Calculated properties

Q: What does r²SCAN give for ZnMgO2 (R3m) (external pressure of 5 GPa)?
A: The calculated minimum vertical band gap is 2.297 eV.
Measurements on ZnMgO2 (alloy, P63mc) find a band gap of 4.5 eV (film).